At the DFT-PBE level, In2NP (Pmc21) shows an atomic volume of 20.8 Å³ per atom.
According to DFT-PBEsol, rhombohedral Zr2TaNb2N5 (R3m) ((0001) in-plane biaxial strain of -0.75%) has an atomic volume of 10.9 Å³ per atom.
At the DFT-PBE level, tetragonal DyBi2O4F (P4/mmm) shows an atomic volume of 16.0 Å³ per atom.
According to DFT-PBEsol, InGaNSb (R3m) (+1.6% biaxial strain in the (10-10) plane) has an atomic volume of 22.1 Å³ per atom.
When VCoSi (Pnma) is measured, the volume is 12.23 Å³/atom (293 K, diffraction). At the DFT-PBEsol level, cubic VCoSi (F-43m) shows an atomic volume of 12.9 Å³ per atom.
According to SevenNet-l3i5 (machine-learned potential), monoclinic CaLi2ZrS4 (Pc) has an atomic volume of 19.9 Å³ per atom.
At the CHGNet 0.3.0 (machine-learned potential) level, La2ScAlO6 (P4/mmm) (at 4 GPa) shows an atomic volume of 12.1 Å³ per atom.
According to DFT (r2SCAN), orthorhombic TiSi (Cmmm) ((001) in-plane biaxial strain of +4.5%) has an atomic volume of 15.2 Å³ per atom.
According to rVV10, tetragonal Pb2TiSnO6 (P4mm) (uniaxial [110] strain of +2%) has an atomic volume of 14.3 Å³ per atom.
At the DFT (LDA) level, HgZnTe2 (P3m1) (+0.5% uniaxial strain along [0001]) shows an atomic volume of 29.9 Å³ per atom.
According to MACE-MPA-0 (machine-learned potential), Co4InBi (P-6m2) has an atomic volume of 14.5 Å³ per atom.
According to DFT (r2SCAN), trigonal K2PdC2 (P-3m1) has an atomic volume of 23.9 Å³ per atom.
According to MACE-MPA-0+D3(BJ) (machine-learned potential), cubic perovskite CsCaF3 (Pm-3m) (-1% biaxial strain in the (001) plane) has an atomic volume of 18.7 Å³ per atom.
According to DFT-PBE, monoclinic PdTeSe (P2_1/c) (uniaxial [001] strain of +0.8%) has an atomic volume of 23.2 Å³ per atom.
At the DFT-PBE level, rhombohedral CuBiF4 (R-3m) (under 10 GPa pressure) shows an atomic volume of 13.1 Å³ per atom.
When TiO2 (Pbca) is measured, the volume is 10.72 Å³/atom (diffraction). At the DFT-PBE level, brookite TiO2 (Pbca) shows an atomic volume of 11.0 Å³ per atom.